First-principles data

| Compound | Symmetry | System | Functional | Result | experiment |
|---|---|---|---|---|---|
| Cs3SbS3 | P213 | - | r²SCAN+rVV10 | lowest optical phonon frequency at Γ 27 cm^-1; maximum phonon frequency ω_max at Γ (with NAC) 342 cm^-1; average polar-mode frequency ⟨ω⟩ 47 cm^-1 | - |
| Ba1 Cu2 S4 Sn1 | No. 152 | - | r²SCAN0 | calculated energy band gap 2.75 eV | band gap 1.88 eV (UV-vis diffuse reflectance) |
| Ga2 O4 Sr1 | No. 173 | - | r²SCANh | calculated energy band gap 4.49 eV | Ga2 O4 Sr1 (phase not stated): optical gap 4.7 eV (optical absorption) |
| Ge1 Hg2 Se4 | No. 82 | - | r²SCAN+rVV10 | volumetric mass density 7.10 g/cm³; signed distance to the hull of all other phases (positive above) -13 meV/atom; cohesive energy 2.62 eV atom⁻¹ | density 7.231 g/cm³ (low-temperature tetragonal, calculated from lattice parameters, X-ray) |
| Nb1 Sc1 Tc1 | No. 129 | - | r2SCAN | phonon-limited resistivity at 300 K along the most conductive direction (r2SCAN, with any spin-orbit correction) 12.54 μΩ cm; phonon-limited resistivity–density product at 300 K 111.2 μΩ cm g/cm³ | - |
| Bi2 Nb4 Ni1 | No. 140 | - | r2SCAN | incompressibility 114 GPa | - |
| Ca3Pd4Ge4 | Immm | - | r2SCAN | intermediate-to-maximum principal plasma frequency ratio 0.88; solar absorptance of a flat surface 39 %; visible light transmittance of a film 200 nm thick 0.00 %; plasmonic quality factor −ε_1/ε_2 at 555 nm 0.60; reflectance (555 nm) 55 %; variation of reflectance R with polarisation at 555 nm 50 points | - |
| Hf1 Mg2 Zr2 | No. 139 | - | G0W0@r²SCAN | hot-electron lifetime at 2 eV (G0W0) 4.6 fs; electron inelastic mean free path λ at 2 eV in the G0W0 approximation 1.6 nm; electron inelastic mean free path λ at 5 eV in the G0W0 approximation 0.4 nm; G0W0 hole lifetime at 2 eV 3.0 fs; hot-hole inelastic mean free path λ_h at 2 eV from one-shot GW 1.1 nm | - |
| Ba1 O6 W2 | No. 63 | (100)-oriented surface | r2SCAN | surface energy 1.14 J/m2 | - |
| scheelite-type BaWO4 | - | - | Boltzmann equation in the hybrid HSE06 | κ_C/(κ_P + κ_C) at 300 K (phonon BTE, HSE06) 9.94 %; κ_L,max/κ_L,min at 300 K (HSE06, BTE) 1.14; κ_L along the lowest-κ direction at 300 K (HSE06, BTE) 1.94 W/mK; mean relative phonon linewidth at 300 K (HSE06) 2.7 %; direction-averaged lattice thermal conductivity κ_lat at 300 K from the HSE06 phonon BTE 2.12 W/mK | thermal conductivity 3 W/(m K) (tetragonal) |
| wurtzite-derived Mg2PN3 | - | - | perturbation theory (r²SCAN) | electronic relative permittivity ε_el provided to AMSET 4.0 | - |
| Hg1 Mg4 S5 | No. 36 | - | r²SCANh | calculated direct gap E_g^dir 3.39 eV; calculated band gap with SOC 3.37 eV; volumetric mass density 3.28 g/cm³; signed distance to the hull of all other phases (positive above) 27 meV/atom | - |